First-principles data

We ran HSE06@PBE on tetragonal FLaO ([110] axis strained uniaxially by -1.2%) and found that its theoretical bandgap is 6.9 eV.

We ran rSCAN on a sheet of TaMoSe3Te (+2% biaxial strain in its plane) and found that its theoretical bandgap is 0.0 eV.

We ran PBEsol0 on GeSi5 (P3m1, no. 156) (3 GPa) and found that its theoretical bandgap is 1.7 eV.

We ran HSE06 on YGa5N6 (P-3m1) (on the lattice of YSc5N6) and found that its theoretical bandgap is 0.9 eV.

When AsIn3P2 (P3m1, no. 156) is calculated with PBE0, the theoretical bandgap is 1.8 eV.

We ran PBEsol on Se7Te2 (P1, no. 1) (2 GPa) (remark: doubtful: the gap is so narrow that the bands may be crossed or inverted) and found that its theoretical bandgap is 0.0 eV.

When GePt4Si3 (Pm, no. 6) ((001) biaxial strain, ε∥ = +3%, ε⊥ = 0) is calculated with r²SCAN, the theoretical bandgap is 0.0 eV.

We ran HSE06@PBE on Al3O6Y (R3, no. 146) (ε = -3.6% along [0001], all other strain components zero) and found that its theoretical bandgap is 6.9 eV.

We ran HSE06@PBE on Br3Cl3Cs2Pb2 (P-4m2, no. 115) and found that its theoretical bandgap is 2.2 eV. Measurements on CsPbBr1.5Cl1.5 (alloy, Pnma) find a band gap of 2.6 eV (diffuse reflectance).

We ran HSE06 on an atomically thin sheet of GeRhSnTe6V (+2.4% equibiaxial in-plane strain) and found that its theoretical bandgap is 1.2 eV.

We ran PBE on AuPd2Sn (Ama2, no. 40) and found that its theoretical bandgap is 0.0 eV.

We ran r²SCAN on In6AlBN2P6 (Imm2) (+0.75% uniaxial strain along [010]) and found that its theoretical bandgap is 0.0 eV.

When As2Pb4S5Te2 (R-3m, no. 166) is calculated with HSE06, the theoretical bandgap is 0.6 eV.

When ScGe2SbTe5 (P3m1) is calculated with HSE06, the theoretical bandgap is 0.6 eV.

When CuSn3Zr5 (P63/mcm, no. 193) ([0001] axis strained uniaxially by +3%) is calculated with r²SCAN, the theoretical bandgap is 0.0 eV.

When C4NbTa2Ti (Cmmm, no. 65) (strained +2.25% in shear between [100] and [001]) is calculated with PBEsol, the theoretical bandgap is 0.0 eV.

When Au4In3Sn (Pmm2) (-1.5% biaxial strain in the (010) plane) is calculated with revTPSS, the theoretical bandgap is 0.0 eV.

We ran HSE06@PBE on In2AlP3 (I-4m2) and found that its theoretical bandgap is 2.1 eV.

We ran HSE06 on Cd2S4SeZn3 (R3m, no. 160) and found that its theoretical bandgap is 2.3 eV.

When B1 OZn is calculated with HSE06, the theoretical bandgap is 2.6 eV. Experimentally, OZn (hexagonal) has a band gap of 3.3 eV (4 K, direct).

We ran LDA on an atomically thin sheet of Ge2SSe and found that its theoretical bandgap is 1.0 eV.

When Ag3In3Bi2 (Pmm2) (at 4 GPa) is calculated with LDA, the theoretical bandgap is 0.0 eV.

We ran PBE0 on InS6Ti2Tl (Pmm2, no. 25) (at the lattice parameters of TlGaTi2S6) (remark: doubtful: the step to a band edge, which was taken from another method's bands, may not hold here) and found that its theoretical bandgap is 1.5 eV.

When CdS (P63/mmc) is calculated with GW (G0W0@PBE), the theoretical bandgap is 1.2 eV. In the lab, CdS (phase not stated) shows a band gap of 2.42 eV (direct, bulk).

When aragonite-type CO3Pb is calculated with HSE06@PBE, the theoretical bandgap is 4.9 eV. Experiment gives it a band gap of 4.4 eV.

We ran HSE06 on TiNbO4 (I-4m2) (+1.6% uniaxial strain along [110]) and found that its theoretical bandgap is 0.0 eV.

We ran HSE06@PBE on Ta2O5 (Cm) (+1.5% uniaxial strain along [001]) and found that its theoretical bandgap is 4.9 eV. Experiment gives unstrained Ta2O5 (phase not stated) a band gap of 4.0 eV.

We ran HSE06 on HfO4Sn (P21212, no. 18) (remark: doubtful: the cells may differ in a second way, such as a distortion that only some of them made, so their differences needn't come from the stated change) and found that its theoretical bandgap is 4.8 eV.

We ran LDA on cubic BaO3Sn (Pm-3m, no. 221) and found that its theoretical bandgap is 0.5 eV. Measurements on it find a band gap of 3.1 eV (perovskite).

We ran r2SCANh on O2Ti (P6222, no. 180) and found that its theoretical bandgap is 4.8 eV. In experiments on O2Ti (phase not stated), the band gap is 3.0 eV (bulk).

When LaAlO3 (Imma) (-1% biaxial strain in the (001) plane) is calculated with PBE+D3, the theoretical bandgap is 3.8 eV. In the lab, unstrained LaAlO3 (rhombohedral perovskite, R-3c) shows a band gap of 5.5 eV (single crystal, 300 K, VUV optical absorption).

When MoS4W (P-6m2, no. 187) (-1.5% (0001) biaxial strain) is calculated with GFN1-xTB (tight binding) (remark: doubtful: it relaxed to a cell whose proportions differ from the given one's by over 8%), the theoretical bandgap is 1.3 eV. Measurements on unstrained MoS4W (alloy, P63/mmc) find a band gap of 1.4 eV (photoluminescence at ambient conditions).